Task: estimate the LDA result for the Ti2Co (101) surface (space group I4/mmm, tetragonal) (11.3 Å film).
Answer: calculated VBM–CBM gap 0.00 eV
In the lab, bulk Ti2Co (Fd-3m) shows a band gap of 0 eV (a metal, no gap).

Task: estimate the HSE06 result for the Sr2NiH5 (100) surface (space group I4mm, tetragonal) (7.8 Å film).
Answer: calculated VBM–CBM gap 0.00 eV